First-principles data

Compound, Symmetry, System, Method, Remark, Result, expt.
Ge₂HfN₄, Pm, -, r2SCAN meta-GGA, -, density 6.550 g/cm³; mean distance to the nearest neighbour 1.867 Å; lattice constant a 8.157 Å; lattice constant b 3.192 Å; lattice constant c 8.292 Å; β of the conventional cell 116.9 °, -
Ti₂CN, C2/m, -, PET-OMat-S (machine-learned potential), -, formation energy -1.36 eV/atom, -
Ga₃AlN₃P, P3m1, -, PET-OMAD-S (machine-learned potential), -, formation energy -0.47 eV/atom, -
Hg₂Sb₂Te₅, P3̄m1, under biaxial strain of -2% in the (0001) plane, PBE+D3(BJ), -, strain normal to the (0001) plane 2.778 %, -
CuNi3, Pm-3m, at 2 GPa, GGA-PBEsol, doubtful, net magnetic moment 0.36 μB/atom, -
Sn₂CrMoTe₆, -, ultrathin sheet, GGA-PBE, -, mean distance to the nearest neighbour 2.792 Å; height between the outermost atoms 3.504 Å; lattice constant a 7.141 Å; mean distance from the Sn site to its 4 nearest neighbours 2.804 Å, -
orthorhombic MgGeN2, Pna21, -, GGA-PBEsol, -, calculated smallest direct gap 2.763 eV, "MgGeN2 (Pna21): band gap = 4.28 eV (film, optical transmittance)"
ferroelectric LiNbO₃, -, under biaxial strain of +3% in the (112̄0) plane, GLLB-SC, -, calculated smallest direct gap 5.806 eV, "unstrained LiNbO3 (R3c): smallest direct gap = 4.0 eV (single crystal, 298 K, direct transition)"
WMoN, Imma, +1.5% [100]/[001] shear strain, GGA-PBEsol, -, mean distance to the nearest neighbour 2.102 Å; shortest distance from W to its first shell of neighbours 2.099 Å; longest distance from W to its first shell of neighbours 2.109 Å, -
CaCdF₄, R3̄m, -, SevenNet-0 (machine-learned potential), -, formation energy -3.03 eV/atom, -
BaLaFe2O6, Fm-3m, -3% uniaxial strain along [111], GGA-PBEsol, -, volume 11.2 Å³/atom, -
BaTaNb₂O₆, Amm2, -, MACE-MPA-0 (machine-learned potential), without LO-TO splitting, highest zone-center phonon frequency 594 cm-1, -
cubic PbTiO₃, -, under 10 GPa, HSE06 hybrid DFT, -, calculated smallest direct gap 2.617 eV, -
MoAl₃, I4/mmm, "+1.6% [110] uniaxial strain, lateral dimensions fixed", DFT-LDA, -, density of states within about 0.2 eV of the Fermi level 0.802 states/eV per atom; mean Fermi velocity 2.897 10⁵ m/s, -
CdSnSi₂O₆, C2/c, -, HSE06@PBE, -, calculated smallest direct gap 4.188 eV, -
Pd₄Ni₃, R3̄m, FM, GGA-PBEsol, -, lattice constant a 2.665 Å; lattice constant c 44.32 Å; density 11.00 g/cm³; mean distance to the nearest neighbour 2.529 Å, -
K2SbNbO6, P4/mmm, at 10 GPa, PET-MAD-S 1.6+D3(BJ) (machine-learned potential), -, volume 11.9 Å³/atom, -
CaCdAl, P6̄2m, -, GGA-PBEsol, -, volume 23.2 Å³/atom, -
BaSnHf₂O₆, Pmm2, -, r2SCAN meta-GGA, doubtful: the cell is unstable against strain in DFT, bulk modulus 156 GPa, -
MgCd₃Zn₄O₈, P3m1, uniaxially strained by +1% along [0001], GGA-PBE, -, mean transverse strain -0.363 %, -
Zn5SeTe4, R3m, -, r2SCAN meta-GGA, -, lattice constant a 4.264 Å; lattice constant c 52.14 Å; density 5.560 g/cm³; mean distance to the nearest neighbour 2.585 Å, -
Ti₃Mo₂N₅, R3̄m, -, SCAN, doubtful: it includes the strain energy of another functional's geometry, formation energy -1.27 eV/atom, -
GaAlP2, P-4m2, -1% biaxial strain in the (001) plane, revPBE, -, "energy relative to the unstrained cell 1.783 meV/atom; mean in-plane stress, positive in tension -1.309 GPa", -
Sc₂Ge₂Te₅, P3̄m1, under 6 GPa, GW (G0W0@PBE), -, calculated band gap 0.58 eV, -
BaAg₂ZrTe₄, Cmm2, -, GGA-PBEsol, -, volume 32.7 Å³/atom, -
La2FeAlO6, Fm-3m, at 5 GPa, r2SCAN+rVV10, -, volume 11.1 Å³/atom, -
MoSTe, -, "ultrathin sheet, both in-plane lattice constants changed by +1.5%", DFT-LDA, -, "energy relative to the unstrained cell 6.309 meV/atom; mean in-plane stress, positive in tension 2.070 N/m", -
LiSbSe₂, Cmme, -, r2SCAN+rVV10, doubtful: it includes the strain energy of another functional's geometry, formation energy -0.70 eV/atom, -
half-Heusler LiAuSb, -, uniaxially strained by +3% along [110], GGA-PBE, -, volume 22.3 Å³/atom, -
K₂Fe₂Ge₂O₇, Cm, -, r2SCAN meta-GGA, -, net magnetic moment 0.62 μB/atom, -
CoCuSbP, P3m1, under biaxial strain of +1% in the (112̄0) plane, SevenNet-0 (machine-learned potential), -, volume 15.8 Å³/atom, -
RuIrSi₄, R3̄m, -, GGA-PBEsol, -, volume 14.9 Å³/atom, -